Computed values

SevenNet-l3i5+D3(BJ) (machine-learned potential) gives ScInAl2N4 (Pm) a volume per atom of 12.4 Å³ per atom.
DFT-PBEsol gives Fe3Co10Pd (P3m1) a density of states within about 0.4 eV of the Fermi energy of 1.192 states/eV per atom, a DOS spin polarization near E$_F$ of -36.21 % and a largest single-site spin moment (m$_{max}$) of 2.279 μB.
DFT-PBE predicts that V$_4$SrCs$_2$O$_{12}$ (P4/mmm) (at 3 gigapascals) has a volume per atom of 18.1 Å³ per atom. In experiments on V4SrCs2O12 (P4/mmm) at ambient pressure, the volume is 18.41 Å³/atom (diffraction).
DFT-PBEsol gives FeCu$_2$GeSe$_4$ (I$\bar{4}$2m) a calculated bandgap energy of 0.00 eV.
DFT-PBE gives Tl$_5$Cl$_4$I (P4/mmm) (remark: without LO-TO splitting) a maximum zone-center phonon frequency (no LO-TO splitting) of 160 cm-1.
MEAM (force field) gives CSi$_7$ (R3) (uniaxially strained by -1.5% along [11$\bar{2}$0], zero transverse strain) a strain energy E$_s$ of 2.705 meV/atom and a uniaxial normal stress (compression negative) of -3.737 GPa.
PW91 predicts that a sheet of Ti3SnSe8 has a calculated bandgap energy of 0.00 eV.
PBE+D3(BJ) gives Al3B5N8 (Imm2) (at 1.5 GPa) a CBM effective mass of 0.86 m0.
DFT-PBE gives RuAg (Cmmm) a density of states within about 0.2 eV of the Fermi energy of 1.209 states/eV per atom, an average v$_F$ of 3.953 10⁵ m/s, a DOS spin polarization near E$_F$ of 6.32 % and a largest single-site spin moment (m$_{max}$) of 0.668 μB.
DFT-r2SCAN predicts that Pb$_5$C$_3$Ge$_2$ (P3m1) (at 1.5 gigapascals) has a volume per atom of 23.0 Å³ per atom.
PET-OMAD-S (machine-learned potential) gives Bi$_2$O$_2$Se (I4/mmm) ((110) biaxial strain, ε = +3.6%) a strain energy E$_s$ of 20.27 meV/atom and an average in-plane stress (σ$_{xx}$ + σ$_{yy}$)/2 (tensile > 0) of 4.637 GPa.
GFN1-xTB (tight binding) predicts that GeSi$_2$N$_4$ (R3m) (+2.4% strain applied along the [1$\bar{1}$00] axis) has a strain energy E$_s$ of 6.661 meV/atom and a uniaxial normal stress (compression negative) of 9.253 GPa.
DFT-PBEsol predicts that Pb2BiVO6 (P4/mmm) (at 3 GPa) (remark: not the ground state) has a DOS spin polarization near E$_F$ of 71.83 % and a largest single-site spin moment (m$_{max}$) of 0.721 μB.
DFT-PBEsol gives MoZrN$_2$ (P$\bar{3}$m1) an enthalpy of formation of -1.01 eV per atom.
LAK predicts that InSc$_2$N$_3$ (Immm) has a calculated bandgap energy of 1.80 eV.
SevenNet-0 (machine-learned potential) predicts that MgCs$_3$Br$_5$ (I4/mcm) (remark: without LO-TO splitting) has a maximum zone-center phonon frequency (no LO-TO splitting) of 291 cm-1.
DFT-PBEsol predicts that NiPt (R-3m) has a density of states within about 0.2 eV of the Fermi energy of 1.473 states/eV per atom, an average v$_F$ of 3.345 10⁵ m/s, a DOS spin polarization near E$_F$ of -63.97 % and a largest single-site spin moment (m$_{max}$) of 0.775 μB. When Ni0.5Pt0.5 (alloy, Fm-3m) is measured, the ordered moment is 0.28 μB (for Ni, magnetic diffuse neutron scattering).
revPBE predicts that BaAl2HfO6 (P4/mmm) (at 5 GPa) has a CBM effective mass of 0.53 m0.
MACE-MPA-0 (machine-learned potential) predicts that V$_2$AgLiCs$_4$O$_8$ (Cm) (+3% strain applied along the [100] axis) has a strain energy E$_s$ of 0.786 meV/atom and a uniaxial normal stress (compression negative) of 0.411 GPa.
rigid-ion Morse (force field) predicts that hexagonal Gd2O3 (P-3m1) (-4.5% uniaxial strain along [1-100], other dimensions held) has a strain energy E$_s$ of 16.54 meV/atom and a uniaxial normal stress (compression negative) of -8.286 GPa.
DFT (LDA) predicts that CoCrAs (P$\bar{6}$2m) (remark: not the ground state; doubtful: it includes the strain energy of another functional's geometry) has an enthalpy of formation of -0.08 eV per atom.
PET-OMat-S (machine-learned potential) predicts that TiZrHfN$_3$ (P3m1) has a volume per atom of 11.2 Å³ per atom.
DFT (LDA) gives In$_3$AlPSb$_3$ (R3m) (remark: doubtful: the gap is so narrow that the bands may be inverted) a directionally averaged hole effective mass (harmonic mean) of 0.506 m0.
MACE-MPA-0 (machine-learned potential) predicts that zinc-blende InN (at 4.5 gigapascals) has a volume per atom of 15.6 Å³ per atom. When InN (P63mc) at ambient pressure is measured, the volume is 15.39 Å³/atom (diffraction).